SnGeSi2O8 (Pmmm), uniaxial strain ∥ [010]: +1.6% by rigid-ion Morse (force field) -> energy relative to the unstrained cell 3.332 meV/atom, uniaxial stress, positive in tension 6.857 GPa
dyscrasite (Ag3Sb) (Pmm2), +2% isotropic strain within the (100) plane by DFT (PBEsol) -> density of states within about 0.2 eV of the Fermi level 0.319 states/eV per atom
Y4Sb2S3 (P-43m) by DFT (r2SCAN) -> theoretical smallest direct gap 0.211 eV
VSTe, atomically thin sheet by DFT (PBEsol) -> spin polarisation near the Fermi level -46.65 %, largest spin moment on one atom 0.607 μB
Bi3Hf2Ba2Br3 (P-6m2) by DFT (PBE) -> density of states within about 0.2 eV of the Fermi level 0.406 states/eV per atom
Bi2LiNaO6 (R3) by DFT (PBEsol) -> volume 12.6 Å³ per atom
Al4Ga4N5P3 (Pm) by DFT (PBE) -> lattice constant a 4.783 Å, lattice constant b 3.440 Å, lattice constant c 13.97 Å, density 3.971 g/cm³, mean distance to the nearest neighbour 2.008 Å, β of the conventional cell 90.32 °
Sr2H2ClBr (P4mm) by DFT (PBEsol) -> formation energy -1.58 eV per atom
Sn2ZrTiO6 (P4/mmm) by WC -> theoretical smallest direct gap 1.142 eV
alpha-cristobalite GeO2, +0.8% isotropic strain within the (110) plane by HSE06@PBE -> theoretical smallest direct gap 5.301 eV; vs measured: unstrained GeO2 (rutile, P42/mnm): band gap = 4.6 eV (single crystal, spectroscopic ellipsometry)
GaAl2N3 (P3m1), +1% biaxial strain in the (0001) plane by CHGNet 0.3.0 (machine-learned potential) -> volume 11.1 Å³ per atom
Pb3S2Se (P-3m1), ε = +1.5% along [0001], all other strain components zero by PBEsol0 -> theoretical smallest direct gap 1.331 eV
B20 CoSi (P213), +0.8% isotropic strain within the (111) plane by DFT (PBE) -> theoretical band gap 0.00 eV
Ni6PtMn (Fm-3m), ε = +2.25% along [001], all other strain components zero by DFT (PBEsol) -> density of states within about 0.2 eV of the Fermi level 1.229 states/eV per atom, largest spin moment on one atom 3.476 μB, energy relative to the unstrained cell 5.097 meV/atom, uniaxial stress, positive in tension 6.433 GPa
nitratine (NaNO3) (R-3c), uniaxial strain ∥ [11-20]: +0.5% by DFT (PBE) -> electron effective mass 2.40 electron masses
WSeS (P-3m1), uniaxial strain ∥ [1-100]: +1.2% by HSE06@PBE -> theoretical band gap 1.27 eV; vs measured: WSeS (P3m1): optical gap = 1.84 eV (film, 1 layer, photoluminescence band centre)